DFT results

crystal; space group; case; theory; remark; result; measured
tetragonal V2MoGe2; P4/mbm; +1% biaxial strain in the (110) plane; HSE06 hybrid DFT; -; calculated E_gap 0.0 eV; -
orthorhombic LaMoAl4; Pmma; -; PET-OMat-S (machine-learned potential); -; minimum optical phonon frequency ω_min at the Γ point (imaginary modes negative) 80.87 cm^-1; -
EuGe2-type BaSi2; -; -; r2SCAN meta-GGA; -; "DOS within ~0.2 eV of E_F 0.285 states/eV per atom; Fermi velocity averaged over the Fermi surface 5.728 10⁵ m/s"; -
orthorhombic NiAg3Cu4; Pmm2; -; PET-OMat-S (machine-learned potential); -; formation energy from the elements 0.1 eV per atom; -
monoclinic ZnHfNbC; P2/m; on the lattice of MgHfNbC; r2SCAN meta-GGA; -; calculated E_gap 0.0 eV; -
rhombohedral P; -; -3% biaxial strain in the (0001) plane, other dimensions held; HSE12s; -; calculated E_gap 0.0 eV; unstrained P (black phosphorus (orthorhombic), Cmce): band gap = 0.33 eV (4.4 K, scanning tunneling spectroscopy)
hexagonal PdSe; P63mc; -; r2SCAN meta-GGA; -; calculated E_gap 0.0 eV; PdSe (P42/m): band gap = 0.2 eV (thermal gap)
orthorhombic VRuIrSi3; Pmm2; -; PBEsol+DMFT; doubtful: differences from other cells or methods may come from unequal k-meshes, smearings or other settings; m*/m_band 1.160; -
orthorhombic LaYAl2O6; Imm2; at 3 GPa; vdW-DF-cx; doubtful; hole effective mass (harmonic mean over directions) 1.044 m_e; -
Cu2In3Sn2; C2/m; -; HSE12; -; DOS within ~0.2 eV of E_F 0.309 states/eV per atom; -
orthorhombic InGaO3; Cmc21; -; PET-OMat-S+D3(BJ) (machine-learned potential); -; volume per atom 13 Å³/atom; InGaO3 (P63/mmc): volume = 11.42 Å³/atom (diffraction)
MnRu2Ga; R-3m; -1.5% biaxial strain in the (10-10) plane; HSE06 hybrid DFT; -; calculated E_gap 0.0 eV; -